Q: What does LDA give for NaLi2MoF6 (R-3) (-3% uniaxial strain along [0001])?
A: The net magnetization is 0.30 μ_B/atom.

Task: estimate the r2SCAN result for tin silicide (SnSi11) (P-4m2).
Answer: formation energy per atom 0.05 eV per atom

Q: What does r2SCAN give for V5Pt intermetallic (Cmmm) (remark: without LO-TO splitting)?
A: The highest phonon wavenumber at q = 0 (without LO–TO splitting) is 331 cm^-1.

Task: estimate the r2SCAN result for Al3InN2PAs (Pmm2).
Answer: electronic density of states near the Fermi level (within about 0.4 eV) 0.110 states/eV per atom, maximum zone-centre phonon frequency ω_max of the modelled cell 587.2 cm^-1 and energy relative to the composition-weighted average of In4N2PAs and Al4N2PAs in their Pmm2 forms -4.865 meV/atom

Q: What does r2SCAN+D3(BJ) give for Mg2SeTe (P3m1)?
A: The formation energy per atom is -1.22 eV per atom.

Task: estimate the r2SCAN+rVV10 result for ZrRuNiIn intermetallic (F-43m).
Answer: mean atomic volume 16.1 Å³ per atom

Task: estimate the HSE06 result for In2AsP (Cm).
Answer: formation energy per atom -0.34 eV per atom

Q: What does r2SCAN give for ScIr2CuB2 (Cmmm)?
A: The electronic density of states near the Fermi level (within about 0.2 eV) is 0.469 states/eV per atom.

Q: What does HSE06 give for WTe3Se8 (R-3m)?
A: The calculated band-gap energy is 0.00 eV.

Task: estimate the SG4 result for gold aluminum sulfide (AuAlS2) (R-3m).
Answer: mean atomic volume 18.9 Å³ per atom

Task: estimate the PET-OMAD-S (machine-learned potential) result for bismuth oxyselenide (Bi2O2Se) (I4/mmm) (under an applied pressure of 7.5 GPa).
Answer: mean atomic volume 16.9 Å³ per atom
Experimentally, Bi2O2Se (I4/mmm) at ambient pressure has a volume of 18.49 Å³/atom (diffraction).

Task: estimate the r2SCAN+D4 result for Al2SSe2 (Imm2).
Answer: calculated minimum vertical band gap 2.686 eV

Q: What does PBEsol give for ZnCu2GeSeSTe2 (Cm) (keeping the Cu2ZnSiSeSTe2 lattice)?
A: The min. optical phonon freq. at Γ (imag. as negative) is 48.54 cm^-1.

Q: What does r2SCAN give for Cd2Hg4Se5S (Cm)?
A: The mass per unit volume is 7.006 g/cm^3, the average distance from each atom to its closest neighbor is 2.618 Å, the unit-cell parameter a is 7.498 Å, the b lattice parameter is 12.98 Å, the cell length c is 7.081 Å and the lattice parameter β (conventional cell) is 90.02 degrees.

Task: estimate the BEEF-vdW result for Ag5Ge (C2/m).
Answer: calculated band-gap energy 0.00 eV

Q: What does r2SCAN give for lithium silver titanium sulfide (Li2Ag2TiS4) (I-42m)?
A: The static dielectric constant ε_0 is 7.7.